Simulation summary

With r²SCAN+D3(BJ), we obtain for Zr3SSe5 (P3m1) a mean atomic volume of 25.1 Å³ per atom.
When NaH (Fm-3m) is measured, the volume is 14.53 Å³/atom (diffraction). With r2SCAN meta-GGA, we obtain for NaH (P6_3/mmc) a mean atomic volume of 14.0 Å³ per atom.
Calculations on ReOs (Pmma) with SG4 yield a mean atomic volume of 14.2 Å³ per atom.
With r²SCAN+D3(BJ), we obtain for MoSTe (Cm) a mean atomic volume of 22.0 Å³ per atom.
As measured, unstrained Ba2As (I4/mmm) has a volume of 38.07 Å³/atom (diffraction). Calculations on Ba2As (I4/mmm) (+3% biaxial strain in the (100) plane) with HSE06 hybrid DFT yield a mean atomic volume of 40.1 Å³ per atom.
With r2SCAN meta-GGA, we obtain for YCuZnAl2 (I4mm) a mean atomic volume of 17.6 Å³ per atom.
With rMS-RPBEl, we obtain for MgAs2O6 (C2/m) a mean atomic volume of 13.4 Å³ per atom.
With r2SCAN meta-GGA, we obtain for Cu2Al3 (P-3m1) a mean atomic volume of 14.5 Å³ per atom.
Calculations on HfWN2 (P-6m2) with DFT (PBEsol) yield a mean atomic volume of 12.4 Å³ per atom.
In experiments on CrO2 (P42/mnm), the volume is 9.50 Å³/atom (diffraction). Calculations on CrO2 (Pa-3) with TM yield a mean atomic volume of 8.8 Å³ per atom.
With r²SCAN+SOC, we obtain for TaPt2Cu (I4/mmm) a mean atomic volume of 14.7 Å³ per atom.
With MS-PBEl, we obtain for In4N3Sb (Pmm2) a mean atomic volume of 19.4 Å³ per atom.